Calculated properties

[r2SCAN+U] CoMn2F6 (P-1): crystal density = 4.15 g cm⁻³, energy above the convex hull of competing phases = 47 meV per atom
[DFT (r2SCAN)] AgF2 (I4/mcm): crystal density = 5.84 g cm⁻³, cohesive energy of the solid = 2.85 eV per atom [experiment: AgF2 (Pbca): density 5.942 g/cm³ (293 K)]
[DFT (r2SCAN)] monoclinic NaV2O4 (C2/m, No. 12): ΔH_f = -2.52 eV per atom
[r2SCAN+rVV10] rhombohedral CaNbN2 (R-3m, No. 166): ΔH_f = -1.45 eV per atom
[DFT (r2SCAN)] hexagonal TiZn2 (P6/mmm, No. 191): volume per atom = 14.9 Å³/atom [experiment: TiZn2 (P63/mmc): volume 15.19 Å³/atom (diffraction)]
[DFT (r2SCAN)] monoclinic TlSbF4 (P2_1/c, No. 14): calculated direct band gap = 4.42 eV
[r2SCAN+rVV10] orthorhombic Ba2LuInSe5 (Cmc2_1, No. 36): ΔH_f = -1.91 eV per atom
[DFT (r2SCAN)] HgPd2Te3 (P-3m1): ratio of the DOS at E_F to the average DOS on the emptier side = 0.56, mean DOS on the emptier side of the Fermi level = 0.42 per eV per atom
[r2SCAN+U] monoclinic AgCoF3 (C2/c, No. 15): ΔH_f = -1.89 eV per atom
[r2SCAN+rVV10] LiY2PS2 (P-3m1): crystal density = 3.67 g cm⁻³, energy above the convex hull of competing phases = 10 meV per atom, cohesive energy of the solid = 5.38 eV per atom
[DFT (r2SCAN)] hexagonal MnOs3 (P-6m2, No. 187): calculated band gap = 0.00 eV
[DFT (r2SCAN)] trigonal HfW3O8 (P3m1, No. 156): total magnetic moment per atom = 0.00 μ_B/atom
[DFT-PBE] YCo2Si (R-3m): total magnetic moment per atom = 0.00 μ_B/atom
[DFT (r2SCAN)] tetragonal Li3Mg3Cu2 (I-4m2, No. 119): total magnetic moment per atom = 0.00 μ_B/atom
[DFT (r2SCAN)] tetragonal Ti2W5Ru (P4/mmm, No. 123): shear modulus = 128 GPa, tensile modulus = 331 GPa
[r2SCAN+rVV10] monoclinic BeP2O4F4 (Cc, No. 9): volume per atom = 13.2 Å³/atom
[DFT-PBE] hexagonal NiNbSe2 (P6_3/mmc, No. 194): crystal density = 7.54 g cm⁻³, energy above the convex hull of competing phases = 165 meV per atom, cohesive energy of the solid = 4.75 eV per atom, D(E_F) = 0.39 per eV per atom
[r2SCAN+rVV10] hexagonal TlNiBr3 (P6_3/mmc, No. 194): largest local moment = 1.46 Bohr magnetons, saturation magnetization = 0.00 T, energy advantage of parallel spin alignment over the best alternative arrangement = -146 meV per magnetic atom
[DFT (r2SCAN)] Ta2N (P-3m1): incompressibility = 292 GPa [experiment: Ta2N (phase not stated): bulk modulus 360 GPa]
[r2SCAN+U+rVV10] TlCoCl3 (Pnma): crystal density = 5.35 g cm⁻³
[G0W0 with the Bethe-Salpeter equation (from r2SCAN)] triclinic K2VO2(AsO4) (P1, No. 1): calculated G0W0+BSE optical gap = 3.26 eV, lowest G₀W₀-BSE excitation energy at Q = 0 = 3.27 eV, calculated excitonic binding energy entering the optical bandgap = 2.40 eV
[r2SCAN+rVV10] rhombohedral H22Si12C4O21 (R3, No. 146): calculated band gap = 7.01 eV
[DFT (r2SCAN)] monoclinic BiMg2AlO6 (C2, No. 5): crystal density = 5.39 g cm⁻³, energy above the convex hull of competing phases = 113 meV per atom, cohesive energy of the solid = 4.89 eV per atom
[DFT (r2SCAN)] orthorhombic CsPH2 (Cmcm, No. 63): total magnetic moment per atom = 0.00 μ_B/atom